Simulation summary

Formula & Space group & System & measured & Functional & Remark & Result \\
\hline
Ca2MgTe3 & P2/m & - & - & ensemble Monte Carlo (on r²SCAN's valleys corrected by HSE06) & still rising where the simulation ends & peak drift velocity v$_p$ of electrons 0.96 10⁷ cm/s \\
BaIr$_2$P$_2$ & P3$_2$21, #154 & - & BaIr2P2 (I4/mmm): volume = 19.58 Å³/atom (diffraction) & r2SCAN meta-GGA & - & cell volume per atom 20 Å³ per atom \\
ThP & P63/mmc & no spin & ThP (Fm-3m): formation enthalpy = -1.8 eV/atom (single crystal, 298 K) & r2SCAN meta-GGA & - & enthalpy of formation -1.5 eV per atom \\
NaLaFe$_6$Pd$_2$Sb$_{24}$ & R-3, #148 & - & - & DFT (PBEsol) & - & cell volume per atom 22 Å³ per atom \\
Sn2O & Imma & - & - & r2SCAN meta-GGA & - & enthalpy of formation -0.6 eV per atom \\
Sn$_{17}$Te$_7$S$_{24}$Cl$_{20}$ & P1, #1 & - & - & r²SCAN+rVV10 & - & magnetization M 0.0 μB/atom \\
Na2Si2O5 & P21 & - & Na2Si2O5 (P21/c): volume = 12.80 Å³/atom (diffraction) & r2SCAN meta-GGA & - & cell volume per atom 14 Å³ per atom \\
CdInAlS$_4$ & Imma, #74 & - & - & r²SCAN+rVV10 & - & cell volume per atom 21 Å³ per atom \\